DFT results

Within GGA-PBE, PtK₂Sb₂ (No. 63) is found to have a V/N of 33.8 A^3/atom. Within r2SCAN+U, VFeCs₂F₆ (No. 5) is found to have a V/N of 18.5 A^3/atom. NaB₂AsO₆ (No. 15) was studied in r²SCAN, where its V/N equals 8.3 A^3/atom. Within r²SCAN, anti-bixbyite triberyllium diphosphide is found to have a V/N of 13.2 A^3/atom. Li₃ScBr₆ (lithium scandium bromide) (No. 12) was studied in r²SCAN, where its V/N equals 25.1 A^3/atom. Within r²SCAN, AlRh₃NiSi₃ (No. 146) is found to have a V/N of 12.7 A^3/atom. Within r²SCAN, K2TiO3 (Cmc21) is found to have a V/N of 19.0 A^3/atom. Li3B2Cl9 (P21) was studied in r2SCAN+rVV10, where its V/N equals 23.7 A^3/atom. Cr₂BaF₇ (No. 9) was studied in r²SCAN, where its V/N equals 13.6 A^3/atom. GaCuK₂P₂ (No. 84) was studied in HSE, where its V/N equals 25.7 A^3/atom. Within r²SCAN, MnKO₂ (No. 26) is found to have a V/N of 14.0 A^3/atom. Within r2SCAN+rVV10, CaCs₂Cl₄ (No. 63) is found to have a V/N of 34.4 A^3/atom. Within r²SCAN, Ba2Zn3Si2O9 (R3) is found to have a V/N of 14.2 A^3/atom. Within r²SCAN, Cs2AgV2O7 (Imm2) is found to have a V/N of 25.2 A^3/atom. FeBa₂P₂ (No. 72) was studied in r2SCAN+rVV10, where its V/N equals 27.5 A^3/atom. Within vdW-DF-cx, vacancy-ordered double perovskite cesium hexaiodohafnate is found to have a V/N of 42.4 A^3/atom. Experiment gives Cs2HfI6 (Fm-3m) a volume of 43.46 Å³/atom (diffraction). Within r2SCAN+rVV10, Ni₂NaTeO₆ (No. 1) is found to have a V/N of 10.6 A^3/atom. Within r2SCAN+U, CrMn₂Cl₆ (No. 58) is found to have a V/N of 22.7 A^3/atom. Within HSEsol, KCaAs (P63/mmc) is found to have a V/N of 26.4 A^3/atom. BaPbC₂N₄ (No. 166) was studied in r²SCAN, where its V/N equals 18.9 A^3/atom. SrN (strontium mononitride) (No. 71) was studied in r²SCAN, where its V/N equals 18.1 A^3/atom. Within GGA-PBE, PrZn2 (Fd-3m) is found to have a V/N of 20.9 A^3/atom. K₃SbSe₄ (potassium tetraselenoantimonate) (No. 161) was studied in HSEsol, where its V/N equals 31.8 A^3/atom. In experiments on it, the volume is 31.74 Å³/atom (diffraction). Co₄LaB (No. 191) was studied in r²SCAN, where its V/N equals 12.9 A^3/atom. LaFrS₂ (No. 160) was studied in r2SCAN+rVV10, where its V/N equals 33.1 A^3/atom. Cu₂CaGe (No. 194) was studied in r²SCAN, where its V/N equals 18.4 A^3/atom. Within GGA-PBE, BiCdLaO (No. 129) is found to have a V/N of 24.4 A^3/atom. Within r2SCANh, Zn2Al3As3Te2 (Imm2) is found to have a V/N of 24.9 A^3/atom. Ag₂BaSiS₄ (No. 23) was studied in r²SCAN, where its V/N equals 23.2 A^3/atom. Ti2Al3C4 (P63/mmc) was studied in GGA-PBE, where its V/N equals 10.9 A^3/atom. KVCl3 (P-1) was studied in r2SCAN+rVV10, where its V/N equals 24.1 A^3/atom. Mn₂NiLiF₇ (No. 2) was studied in r2SCAN+U, where its V/N equals 11.6 A^3/atom.